Calculations on ordered InAs0.5Sb0.5 (R-3m) (+2% biaxial strain parallel to (10-10)) with r2SCAN yield a DOS near E_F (about ±0.2 eV) of 0.504 states/eV per atom. Calculations on huntite-type LaFe3B4O12 (-0.75% biaxial strain parallel to (0001)) with HSE06 (remark: not the ground state) yield a total magnetic moment per atom of 0.75 μB/atom. With MACE-MPA-0+D3(BJ) (machine-learned potential), we obtain for wurtzite AlN (P63mc) (+1.5% uniaxial strain along [11-20]) a cell volume per atom of 10.5 Å3/atom. In experiments on unstrained AlN (P63mc), the volume is 10.43 Å³/atom (diffraction). With PBE+D3(BJ), we obtain for GaVGe2 (R3m) (P = 2 GPa) a theoretical band-gap energy of 0.00 eV.